Task: estimate the DFT-PBEsol result for tetragonal SrCaMn2O6 (P4/mmm, no. 123) (remark: not the ground state).
Answer: cell volume per atom 10.6 Å3/atom

Task: estimate the DFT-PBEsol result for monoclinic Ga2Al2SiO8 (Cm, no. 8).
Answer: cell volume per atom 10.1 Å3/atom

Q: What does DFT-PBEsol give for ZrGe2SiO8 (C2)?
A: The ΔH_f is -2.35 eV per atom.

Experiment gives unstrained Si3N4 (cubic spinel, Fd-3m) a band gap of 4.8 eV (powder, soft X-ray absorption and emission spectroscopy).
Q: What does SCAN give for willemite-II Si3N4 (I-43d, no. 220) (-2% equibiaxial strain in (001))?
A: The calculated lowest direct bandgap is 4.870 eV.

Task: estimate the hybrid DFT (HSE06) result for a two-dimensional (2D) nanosheet of SnSSe (under an in-plane biaxial strain of -1.2%).
Answer: calculated energy gap 1.63 eV

Task: estimate the DFT (r2SCAN) result for TaNb2AsO10 (Pm) (at 12 GPa).
Answer: effective mass of electrons 0.71 mₑ

Task: estimate the DFT (r2SCAN) result for rhombohedral TiPt (R-3m, no. 166).
Answer: density of electronic states g(E) within roughly 0.2 eV on either side of the Fermi level 1.261 states/eV per atom and average v_F 3.369 10⁵ m/s

Task: estimate the DFT-PBE result for hexagonal Cr2CN (P-6m2, no. 187) (-1.2% equibiaxial strain in (10-10)).
Answer: density of electronic states g(E) within roughly 0.2 eV on either side of the Fermi level 0.445 states/eV per atom